Computed values

* 6H-zinc sulfide (space group P6_3mc): HSE06 mean atomic volume 19.9 Å^3/atom; vs experiment: ZnS (4-layer polytype, P63mc): volume = 19.81 Å³/atom (diffraction)
* GeSiO4 (space group Fdd2), +3% uniaxial strain along [001], other dimensions held: HSE06 computed minimum direct band gap 6.183 eV
* Cr3As2O8 (space group P-1): r2SCAN (remark: not the ground state; doubtful) reciprocal of the direction-averaged inverse hole effective mass 4.320 m_0
* CrFe2Ni5 (space group I4/mmm), ε_biax = -1% in the (001) plane: SCAN+rVV10 density of states within about 0.2 eV of the Fermi energy 0.851 states/eV per atom, spin polarization around the Fermi energy -1.40 %, max. atomic spin moment ms 2.817 μ_B